First-principles data

When orthorhombic ordered In0.5Ga0.5BP2 (Amm2) is calculated with DFT (PBEsol) (remark: without LO-TO splitting), the highest zone-center phonon is 659 cm-1.
We ran r2SCAN50+SOC on tetragonal Cs2HgGeSe4 (I-42m) (-3.6% [110] uniaxial strain, lateral dimensions fixed) and found that its calculated smallest direct gap is 4.697 eV.
We ran r2SCAN meta-GGA on LiCrSe2 (R3m) (remark: without LO-TO splitting) and found that its highest zone-center phonon is 407 cm-1.
When tetragonal Ba2SeH2 (I4/mmm) is calculated with PET-OMAD-S (machine-learned potential), the volume is 23 Å³/atom.
When orthorhombic CsNa2Bi (Pmmn) is calculated with HSE06 hybrid DFT, the volume is 41 Å³/atom.
We ran r2SCAN meta-GGA on monoclinic Nb2WO8 (Cm) (remark: without LO-TO splitting) and found that its highest zone-center phonon is 984 cm-1.
When orthorhombic VNb (Cmmm) is calculated with DFT (PBEsol), the bulk modulus is 184 GPa. Experiment gives VNb (alloy, Im-3m) a bulk modulus of 153.8 GPa (from elastic constants measured by in-situ neutron diffraction).
When tetragonal InB3Sb4 (P-4m2) is calculated with DFT (PBEsol), the density of states within about 0.2 eV of the Fermi level is 0.291 states/eV per atom.
When In4GeSb2Se (I-42m) is calculated with PBEsol+D3(BJ), the volume is 32 Å³/atom.
When cubic ordered Ba0.5Sr0.5InO3 (Fm-3m) is calculated with DFT-LDA, the formation energy is -2.0 eV/atom.
We ran DFT (PBEsol) on RbNa2As (Fm-3m) and found that its electron effective mass is 0.06 m_e.
When MgLa2 (Cmcm) (-1% biaxial strain in the (001) plane) is calculated with DFT (PBEsol) (remark: without LO-TO splitting), the highest zone-center phonon is 200 cm-1.
We ran PET-OMAD-S (machine-learned potential) on cubic NbRhSi (F-43m) and found that its bulk modulus is 184 GPa.
We ran BEEF-vdW on tetragonal LaPdZnGe2 (I-4m2) (-2% (110) biaxial strain) and found that its volume is 20 Å³/atom.
We ran DFT (PBEsol) on cubic IrNi (Pm-3m) (lattice parameters set to IrAl values) (remark: without LO-TO splitting) and found that its highest zone-center phonon is 191 cm-1.
We ran DFT (PBEsol) on rock salt-derived Mg2NbN3 (C2/m) (remark: doubtful) and found that its mean electronic relative permittivity is 9.493 and its long-wavelength refractive index (mean over directions) is 3.081.
When cubic magnesium silicide (strained +3% in shear between [001] and [110]) is calculated with HSE12, the calculated smallest direct gap is 2.614 eV. In the lab, unstrained Mg2Si (antifluorite, Fm-3m) shows a smallest direct gap of 2.27 eV (E0 transition at k = 0, tentative assignment, electroreflectance).
We ran MACE-MPA-0 (machine-learned potential) on tetragonal SrAgGa3 (I4mm) and found that its shear modulus (Hill average) is 21.08 GPa, its Young's modulus (Hill average) is 54.74 GPa, its elastic constant C11 is 64.93 GPa, its elastic constant C12 is 24.45 GPa, its elastic constant C13 is 39.57 GPa and its elastic constant C33 is 80.66 GPa.
When GeBi2Te4 (R-3m) (-1% uniaxial strain along [0001]) is calculated with rVV10 (remark: without LO-TO splitting), the highest zone-center phonon is 139 cm-1. Experimentally, unstrained GeBi2Te4 (R-3m) has a highest zone-centre phonon of 159.8 cm⁻¹ (single crystal, 4 K, Raman scattering).
We ran DFT-LDA on tetragonal ordered Sc0.25In0.25Al0.5N (P-4m2) and found that its calculated band gap is 2.1 eV.
We ran rigid-ion Morse (force field) on tetragonal MgZn2O3 (I4/mmm) (+2.25% equibiaxial strain in (001), other strain components zero) and found that its energy relative to the unstrained cell is 11.19 meV/atom and its mean in-plane stress, positive in tension is 8.024 GPa.
We ran DFT (PBEsol) on SrSnP (P4/nmm) and found that its calculated band gap is 0.0 eV. Measurements on it find a band gap of 0 eV (a metal, no gap).
We ran LDA+U on tetragonal Sr2MnSnO6 (I4/m) (+2.4% equibiaxial strain in (001), other strain components zero) and found that its calculated band gap is 0.2 eV.
We ran DFT (PBEsol) on orthorhombic ordered RbLiZn0.5Cd0.5Se2 (C222) and found that its static dielectric constant is 11.